Computed values

1. ordered Ga₀.₅Al₀.₅P (110) [I4̄2d], 5.8 Å film: r2SCAN+D3(BJ) valence band maximum below the vacuum level 5.78 eV
2. Ba3ZnP2S [P4/mmm], (110) surface, 9.9 Å film: PBEsol valence band maximum below the vacuum level 2.80 eV
3. zinc-blende ZnTe (110), 17.2 Å film: RPBE valence band maximum below the vacuum level 5.01 eV; vs expt.: ionisation energy 5.75 eV ((110) face)
4. As1 In3 P2 (100) [Imm2], 4.2 Å film: PBEsol valence band maximum below the vacuum level 5.29 eV
5. fluorite-type strontium chloride (111) [Fm3̄m], 8.0 Å film: PBE+D4 valence band maximum below the vacuum level 7.24 eV
6. aluminum tantalate (AlTaO₄) [C2/m], (001)-oriented surface, 6.2 Å film: PBE valence band maximum below the vacuum level 6.80 eV
7. Zn2GeO4 [I-42d], (110) surface, 12.6 Å film: PBE+D3(BJ) valence band maximum below the vacuum level 7.47 eV
8. ordered Ga₀.₆Al₀.₄As₀.₆Sb₀.₄ (100) [I4̄m2], 4.2 Å film: LDA valence band maximum below the vacuum level 5.11 eV
9. Co1 O1 Pt1 Se1 (112̄0) [R3m], 6.1 Å film: PBEsol valence band maximum below the vacuum level 5.00 eV
10. Li2HfF6 [P-31m], (11-20) surface, 5.0 Å film: WC valence band maximum below the vacuum level 8.49 eV
11. potassium sulfide (K₂S) [Fm3̄m], (111)-oriented surface, 8.5 Å film: PBEsol valence band maximum below the vacuum level 3.26 eV
12. ordered Sb₂S₁.₅Se₀.₅Te, ultrathin sheet: r2SCAN+D3(BJ) (remark: doubtful) valence band maximum below the vacuum level 5.27 eV